r2SCAN predicts that KBa7MgAl12SbO24 (R3m) has a mean atomic volume of 19.6 Å³/atom. r²SCAN+rVV10 gives Ag2HfI2Cl4 (P2/c) a mean atomic volume of 29.7 Å³/atom. r2SCAN predicts that Cu6SnSi2S9 (Cc) has a mean atomic volume of 18.2 Å³/atom. r2SCAN predicts that Ba3CaU4Pt8 (Cmm2) has a mean atomic volume of 25.7 Å³/atom. r2SCAN predicts that Fe2MnGe (P21/m) has a mean atomic volume of 12.8 Å³/atom. r2SCAN gives lutetium sulfide (Ia-3) a mean atomic volume of 23.9 Å³/atom. r²SCAN+rVV10 predicts that (COS)(CO2)5 (P21) has a mean atomic volume of 15.1 Å³/atom. r2SCAN gives CsAg2Te2 (P-1) a mean atomic volume of 34.9 Å³/atom. r2SCAN predicts that Li9Zn7N8 (F-43m) has a mean atomic volume of 9.5 Å³/atom. r2SCAN gives Cu2HgSnSeS3 (Cm) a mean atomic volume of 22.1 Å³/atom. As measured, BaFe2Se3 (Pnma) has a volume of 24.50 Å³/atom (5 K, diffraction). r²SCAN+rVV10 predicts that BaFe2Se3 (Pm) has a mean atomic volume of 24.7 Å³/atom. r2SCAN predicts that ScMo3 (P3m1) has a mean atomic volume of 17.6 Å³/atom. r2SCAN gives Mg2SeS (Pmma) a mean atomic volume of 22.7 Å³/atom. HSE06 gives Be3WN4 (P-43m) a mean atomic volume of 8.9 Å³/atom. r2SCAN predicts that Ag3VS4 (P-43m) has a mean atomic volume of 26.8 Å³/atom. r2SCAN predicts that Bi16CuZr15O56 (P1) has a mean atomic volume of 14.8 Å³/atom. r2SCAN gives CaMg2Pt (Pnma) a mean atomic volume of 22.3 Å³/atom. r²SCAN+U gives CrMoO4 (P-421m) a mean atomic volume of 10.6 Å³/atom. r2SCAN predicts that La4IrCd6Sn6 (Im-3m) has a mean atomic volume of 25.2 Å³/atom. r2SCAN predicts that Sc2Hf3B2C4 (P63/mmc) has a mean atomic volume of 11.9 Å³/atom. r²SCAN+D4 gives GeSi3As (P-3m1) a mean atomic volume of 20.7 Å³/atom. r2SCAN predicts that Sc2ZnTe (Cmcm) has a mean atomic volume of 22.5 Å³/atom. r2SCAN predicts that Mg2CdZn2S5 (Pm) has a mean atomic volume of 21.9 Å³/atom. HSE06 predicts that CuAu-I InAlAs2 has a mean atomic volume of 25.5 Å³/atom.